Pd3 Zn2 in Fmmm / PET-OMAD-S (machine-learned potential) / compression modulus 162 GPa
Mg2 O5 Zn3 in R3m / rigid-ion Morse (force field) / compression modulus 139 GPa
Ge1 Mg1 N2 in R3m / r2SCAN / compression modulus 147 GPa
O9 Sn1 Sr3 Ti2 in P-3m1 / rigid-ion Morse (force field) / compression modulus 164 GPa
Ag / PBEsol / compression modulus 119 GPa [measured: bulk modulus = 103.8 GPa (300 K, adiabatic)]
C2 Si1 Sn1 in P3m1 / MACE-MPA-0 (machine-learned potential) / compression modulus 161 GPa
Ni4 Se1 Te3 in P-6m2 / MACE-MPA-0 (machine-learned potential) / compression modulus 99 GPa
Ru2 Ta1 Ti1 in Fm-3m / PBE / compression modulus 234 GPa
In1 O3 Sc1 in R3c / PBEsol / compression modulus 175 GPa
Ag3 Nb1 S4 in P-43m / PBEsol / compression modulus 30 GPa
Gd1 In2 Lu1 in Fm-3m / MACE-MPA-0 (machine-learned potential) / compression modulus 57 GPa
Bi1 Sb1 in Fm-3m / MACE-MPA-0 (machine-learned potential) / compression modulus 45 GPa
BeCd3Zn2S6 in P3m1 / PBEsol / compression modulus 69 GPa
Co3 Mo1 Ru3 Ti1 in P4mm / MACE-MPA-0 (machine-learned potential) / compression modulus 228 GPa
Ge2 Hf1 Si2 Ti1 in F222 / MACE-MPA-0 (machine-learned potential) / compression modulus 138 GPa
Co1 Ir2 Si6 in P-3m1 / PET-OMat-S (machine-learned potential) / compression modulus 172 GPa